DFT results

LDA run on CaCuO2 [P21/m], at 6 GPa finished: average DOS within approximately ±0.2 eV of the Fermi level = 0.257 states/eV per atom
LDA run on LiMnAu2 [Fm-3m, No. 225], noncollinear tetrahedral spin configuration finished: highest spin magnetic moment among all atomic sites = 3.704 μ_B
HSE06+D3 run on dimorphite (As4S3), -1% (001) biaxial strain finished: lattice parameter a = 9.259 Å, cell length b = 8.074 Å, mean nearest-neighbour distance = 2.213 Å, shortest bond length from S to its first coordination sphere = 2.208 Å, distance from sulfur to the furthest atom in its first coordination sphere = 2.236 Å; vs expt.: As4S3 (Pnma): a = 11.21, b = 9.9, c = 6.58 Å (diffraction, on the paper's own axes)
LDA run on BaSi2 [P4332] finished: lowest optical-branch frequency at the BZ center (negative for an imaginary mode) = 56.34 1/cm
MS2 run on CuGa2SbSe2 [I-4m2, No. 119] finished: enthalpy of formation = -0.28 eV per atom
WC run on MgScAl6 [P4/mmm], -1% biaxial strain in the (001) plane finished: average DOS within approximately ±0.2 eV of the Fermi level = 0.385 states/eV per atom
rev-vdW-DF2 run on WSBr4 [P-1, No. 2], external pressure of 0.5 GPa finished: volume per atom = 27.7 Å³ per atom; vs expt.: WSBr4 (P21/c) at ambient pressure: volume 29.21 Å³/atom (diffraction)
PBEsol run on NbMoCo10 [R-3, No. 148] finished: enthalpy of formation = 0.01 eV per atom
PET-OMAD-S (machine-learned potential) run on Al7PN2Sb4 [R3m] finished: volume per atom = 21.8 Å³ per atom
vdW-DF2 run on Fe2PtAl3 [P4/mmm, No. 123] finished: net magnetic moment μ = 0.00 Bohr magnetons per atom
PBEsol+DMFT run on rutile-type PdF2, starting from the rutile prototype finished: largest long-lived d-shell local moment in the paramagnetic state = 1.854 μ_B, maximum instantaneous local moment of a d shell = 1.894 μ_B
LDA run on Y2HfZrZn12 [P-6m2, No. 187] finished: calculated band gap Eg = 0.00 eV
PBEsol run on LaCu4Sn2 [I4/mcm], on the lattice of SrCu4Sn2 finished: mean nearest-neighbour distance = 2.637 Å, average La-site bond length (18 nearest neighbors) = 3.458 Å
PBEsol run on SrHfTeO6 [P312, No. 149], lattice fixed to that of SrPtTeO6 finished: GH = 43.39 GPa, VRH Young's modulus = 115.4 GPa, elastic stiffness constant C11 = 231.1 GPa, elastic stiffness constant C12 = 133.4 GPa, elastic stiffness constant C13 = 69.18 GPa
PET-OMat-S (machine-learned potential) run on VMnCo4Ga2 [R-3m], -1.5% biaxial strain in the (0001) plane finished: volume per atom = 11.7 Å³ per atom
rev-vdW-DF2 run on LiLuNiPb [F-43m, No. 216], +1.5% (001) biaxial strain finished: calculated band gap Eg = 0.21 eV
r²SCAN+D4 run on CO2 [Pbcn, No. 60], external pressure of 1 GPa (remark: doubtful) finished: directionally averaged hole effective mass (harmonic mean) = 3.029 m_e
PBEsol run on Be3Zn3Se4Te2 [P3m1] finished: directionally averaged hole effective mass (harmonic mean) = 0.294 m_e
SCAN run on ZrTaPt8 [Cmmm, No. 65] (remark: doubtful: the k-mesh, or the interpolation on it, may be too coarse) finished: average DOS within approximately ±0.2 eV of the Fermi level = 1.140 states/eV per atom
MGGAC run on Pt3S4 [R-3m, No. 166], external pressure of 1 GPa finished: calculated band gap Eg = 0.00 eV
MACE-MPA-0 (machine-learned potential) run on Ti2NbPt [Ama2, No. 40] finished: bulk modulus B = 195 GPa
r2SCAN run on half-Heusler MgCuSb [F-43m], +1.5% biaxial strain in the (001) plane finished: volume per atom = 20.1 Å³ per atom; vs expt.: unstrained MgCuSb (F-43m): volume 19.55 Å³/atom (diffraction)
r2SCAN run on BaCr2O4 [I41/amd], on the lattice of BaMo2O4 finished: calculated band gap Eg = 1.66 eV
LDA run on Mn3Si [Fm-3m, No. 225], -0.5% (001) biaxial strain finished: average DOS within approximately ±0.2 eV of the Fermi level = 1.242 states/eV per atom, mean Fermi velocity ⟨vF⟩ = 1.693 10⁵ m/s, spin polarization near EF = 50.14 %, highest spin magnetic moment among all atomic sites = 1.731 μ_B; vs expt.: unstrained Mn3Si (Fm-3m): ordered moment 0.19 μB (single crystal, for Mn, single-crystal neutron diffraction)
HSE06 run on Ti2TaC [P63/mmc, No. 194] finished: volume per atom = 14.2 Å³ per atom
TM run on Na2MnF6 [P-31m, No. 162], ↑↓↑↓ spin stacking of (0001) planes finished: highest spin magnetic moment among all atomic sites = 2.683 μ_B
r2SCAN run on Lu2CCl2 [R-3m], +2% uniaxial strain along [1-100], other dimensions held (remark: doubtful) finished: effective mass of electrons = 0.51 m_e
r2SCAN run on MnPt6Ni5 [Immm, No. 71] finished: enthalpy of formation = -0.24 eV per atom
SevenNet-l3i5 (machine-learned potential) run on VZnCd2In3 [C2/m, No. 12] finished: volume per atom = 22.5 Å³ per atom
r²SCAN+rVV10 run on CrGeF4 [C2/c, No. 15], external pressure of 3 GPa finished: highest spin magnetic moment among all atomic sites = 3.268 μ_B
r2SCAN run on Hg2SeTe [I212121] finished: volume per atom = 32.5 Å³ per atom
HSE06+D3 run on C6H11Cl3O2 [P21/c, No. 14], external pressure of 2 GPa finished: calculated lowest direct band-gap energy E_dir = 7.478 eV